Simulation summary

Formula; Space group; System; experimental value; Method; Remark; Result
CuClI; P-1; P-1 atomic arrangement with 62% mixed pairs; -; DFT-PBEsol; -; volume 27 Å3/atom
C4H10O; P1; -; volume = 7.99 Å³/atom (110 K, diffraction); r2SCAN+D3(BJ); -; volume 7 Å3/atom
SnZnSSe; R3m; -; -; DFT-PBEsol; doubtful: the cell is unstable against strain in DFT; "elastic stiffness c11 54.50 GPa; elastic stiffness c12 35.00 GPa; elastic stiffness c13 22.24 GPa; elastic stiffness c33 48.66 GPa; elastic stiffness c44 -25.28 GPa"
BaAu2SnSeO3; P1; -; -; SevenNet-0 (machine-learned potential); without LO-TO splitting; top zone-centre optical mode 539 1/cm
InGa6N3As4; R3m; -; -; SevenNet-l3i5 (machine-learned potential); -; "elastic stiffness c44 25.21 GPa; Hill-averaged Poisson ratio 0.335; calculated Vickers hardness (empirical relation) 4.095 GPa; speed of sound (longitudinal, polycrystalline) 4.457 km s⁻¹; isotropic aggregate VS 2.220 km s⁻¹; elastic-constant Debye temperature TD 278.6 K"
B7N3P3As; Imm2; +2.4% uniaxial strain parallel to [001]; -; DFT-PBEsol; -; calculated Eg (direct) 0.177 eV
Mo2RhPt; Cmmm; +2.25% shear, axes [100] and [010]; -; LAK; -; "electronic density of states near the Fermi level (within about 0.2 eV) 0.664 states/eV per atom; average electron speed at the Fermi level 5.007 10⁵ m/s; elastic strain energy 4.164 meV atom⁻¹; shear stress 3.885 GPa"
LaCdPSe; R-3m; -; -; DFT-r2SCAN; doubtful: two programs disagree under PBEsol; "crystallographic density Dx 5.343 g cm⁻³; mean nearest-neighbor separation 2.774 Å; cell length a 4.423 Å; length of lattice vector c 39.76 Å; mean bond length between the Se site and its 4 nearest neighbours 3.172 Å"
HfTi3Si4; Pmmm; -3% uniaxial strain along [100], other dimensions held; -; DFT-PBEsol; -; calculated bandgap energy 0.0 eV
YZrTiNi9; R3m; -2% equibiaxial strain in (0001); -; DFT-PBEsol; -; volume 13 Å3/atom
D019 Fe3Ga; -; uniaxial ε_[0001] = +2%, ε⊥ = 0; -; DFT-PBEsol; -; "mean nearest-neighbor separation 2.469 Å; shortest center-to-vertex distance in the Fe coordination polyhedron 2.443 Å; longest Fe bond length in the first coordination shell 2.651 Å"
Hf6IrGa2; P-62m; P = 8 GPa; -; DFT (LDA); -; electronic density of states near the Fermi level (within about 0.2 eV) 0.927 states/eV per atom
Cd5SSeTe3; Cm; -; -; DFT-PBEsol; -; electron effective mass 0.05 m₀
Pd3Co2; Cmmm; -; -; DFT-PBEsol; without LO-TO splitting; top zone-centre optical mode 279 1/cm
δ-AuSn; -; -; -; PET-OMat-S (machine-learned potential); -; bulk modulus K 67 GPa
Zr3GaC; Pm-3m; -; -; PET-OMat-S (machine-learned potential); -; volume 18 Å3/atom
SrLaVO4; Cmcm; -; -; HISS; -; net spin moment 0.3 Bohr magnetons per atom
BaPdGa6; P4/mmm; -; -; PET-OMAD-S (machine-learned potential); -; frequency of the lowest Γ-point optical mode (negative values denote imaginary frequencies) 55.65 1/cm
BiAsTe; Pnma; -; -; TPSS; doubtful: it includes the strain energy of another functional's geometry; formation energy per atom -0.1 eV atom⁻¹
Zn2CdBe4STe6; Cm; -; -; PET-MAD-S 1.6 (machine-learned potential); -; "GH 30.63 GPa; Young's modulus (Voigt–Reuss–Hill average) 77.05 GPa; Hill-averaged Poisson ratio 0.258; speed of sound (longitudinal, polycrystalline) 4.235 km s⁻¹; isotropic aggregate VS 2.420 km s⁻¹; elastic-constant Debye temperature TD 275.9 K"
Pb5MgSe3S3; P4/mmm; -; -; DFT-PBEsol; -; "GH 28.49 GPa; Young's modulus (Voigt–Reuss–Hill average) 72.87 GPa; elastic stiffness c11 97.03 GPa; elastic stiffness c12 56.62 GPa; elastic stiffness c13 14.76 GPa"
Rb2HgF6; Fm-3m; -; -; MS0; -; electronic density of states near the Fermi level (within about 0.2 eV) 0.986 states/eV per atom
Rb5AgAs2; R-3m; -; -; DFT-HSE06; -; electron effective mass 0.19 m₀
InGaNSb; Pmmm; -; -; LDA (VWN); -; "electronic density of states near the Fermi level (within about 0.2 eV) 0.566 states/eV per atom; average electron speed at the Fermi level 6.370 10⁵ m/s"